Calculated properties

compound; symmetry; case; functional; average volume per atom [Å³/atom]; experimental value
hexagonal PbSi₄C₇; P6̄, No. 174; -; PET-OMat-S+D3(BJ) (machine-learned potential); 13; -
Mn3ZnF8; P-42m; -2.4% uniaxial strain along [001]; PBEsol; 11; -
trigonal ordered Hg₀.₅Zn₀.₅S; P3m1, No. 156; -; Stillinger-Weber (force field); 22; -
TaVN2; P3m1; -; PBEsol; 11; -
Ba2YTaO6; Fm-3m; -; PBEsol; 15; -
rhombohedral ordered In₀.₂Ga₀.₈Sb; R3m, No. 160; uniaxial [0001] strain of -1%; LDA; 29; -
cubic ZrBaO₃; -; uniaxial [111] strain of +1%; rigid-ion Morse (force field); 15; unstrained ZrBaO3 (Pm-3m): volume = 14.73 Å³/atom (diffraction)
triclinic HfSi₂GeO₈; P1̄, No. 2; -; PBEsol; 9; -
trigonal W₃Ti₃Nb₂N₈; P3m1, No. 156; -; PBEsol; 10; -
cubic perovskite HfSrO₃; -; -; LDA; 13; -
zinc-blende GaSb; F-43m; +1.5% uniaxial strain along [110]; PET-MAD-S 1.6 (machine-learned potential); 29; -
monoclinic YScN₂; C2/m, No. 12; -; SevenNet-l3i5 (machine-learned potential); 13; -
Pd3Zn3As2; Pmm2; -; PBEsol; 15; -
monoclinic AlGaNAs; Cm, No. 8; Cm-type order, 50% pairs of dissimilar atoms; PET-OMat-S (machine-learned potential); 17; -
rhombohedral MnVSr₃O₈; R3m, No. 160; +1% (0001) biaxial strain; PET-OMat-S (machine-learned potential); 15; -
orthorhombic ordered Ga₁.₅Al₀.₅NSb; Pmm2, No. 25; -; PET-OMAD-S (machine-learned potential); 18; -